- AgNaCl3 (space group R-3c): r2SCAN mean interband ε2 from 800 to 2500 nm 4.0
- xanthoconite silver orthothioarsenite: HSE06 theoretical least direct gap 2.69 eV, theoretical band gap with spin-orbit coupling 2.61 eV [experimental value: Ag3AsS3 (R3c): smallest direct gap 2.17 eV (optical absorption), optical gap 2.01 eV (with the transitions taken as indirect, at an unstated temperature, from a Tauc plot)]
- CdLi6I8 (space group Fm-3m): r2SCAN+rVV10 mean Bader charge (Li) 0.91 e, mean Bader charge (Cd) 0.90 e, mean Bader charge (I) -0.79 e
- Sc4TiGa5 (space group P4/mmm): r2SCAN (remark: elastically unstable) density 5.29 g/cm³
- NaICl3 (space group C2/m): r2SCAN+rVV10 energy above hull 36 meV/atom, cohesive energy 2.32 eV/atom, density 3.24 g/cm³, formation energy with spin-orbit coupling -1.018 eV/atom
- C10H8N2O4S (space group P-1): r2SCAN+rVV10 shear modulus 7.3 GPa, Young's modulus 19.2 GPa, Poisson ratio 0.32, density 1.70 g/cm³, hydrostatic bulk modulus 15.7 GPa, universal anisotropy index 4.1
- PuSrTlCl6 (space group P-31c): r2SCAN+rVV10 site moments (Pu) 4.71 μB
- NaEuIrH6 (space group F-43m): r2SCAN net magnetic moment 0.8 μB per atom